Calculated properties

α-platinic oxide (No. 164) | rev-vdW-DF2 | electron effective mass: 0.88 m_e
WMo3S8 (Imm2), Fe substituting for Mo (site 2 of 2), 1 in 6 | PET-OMat-S (machine-learned potential) (remark: doubtful: it includes the strain energy of another functional's geometry) | substitution energy: 2.4 eV
orthorhombic ordered Hf0.75Ti0.25O2 (No. 71) | GGA-PBEsol | calculated band gap: 2.5 eV
trigonal GeSi2(11-20) slab (No. 156), 7.9 Å thick hydrogen-passivated film | GGA-PBE | surface energy relative to the bulk and H2 molecules: 0.188 J/m²
HfTiO4 (Pmma), (100) surface, 3.9 Å film | GGA-PBE | electron affinity: 4.4 eV
MoPt (Pmma) | GGA-PBEsol | lattice constant a: 4.455 Å | lattice constant b: 2.719 Å | lattice constant c: 4.910 Å | density: 16.25 g/cm³ | mean distance to the nearest neighbour: 2.719 Å | shortest distance between two atoms: 2.719 Å [measured: a = 4.475, b = 2.729, c = 4.914 Å (on the paper's own axes); MoPt (phase not stated): density 15.7 g/cm³ (approximate)]
MoSi2C3 (Imm2), (010) surface, 14.4 Å film | GGA-PBE | density of states within about 0.2 eV of the Fermi level: 0.383 states/eV per atom
hexagonal NbWSe4 (No. 187) | r²SCAN | density of states within about 0.4 eV of the Fermi level: 0.393 states/eV per atom
vacancy-ordered double perovskite Cs2SnCl6 (Fm-3m), (111) surface, 18.6 Å film | PET-OMAD-S+D3(BJ) (machine-learned potential) | surface energy: 0.2 J/m2
trigonal ordered Mg0.25Cd0.5Zn0.25S (No. 156), Sb_Zn center, 1 in every 4 substituted | MACE-MPA-0 (machine-learned potential) | substitution energy: 2.2 eV
tetragonal CoAgCu(110) slab (No. 107), d_slab = 9.2 Å | LDA | calculated band gap: 0.0 eV
BaSbCl (Cc), (010) surface, 5.3 Å film | GGA-PBE (remark: doubtful: the gap is so narrow that the bands may be crossed or inverted) | calculated smallest direct gap: 0.042 eV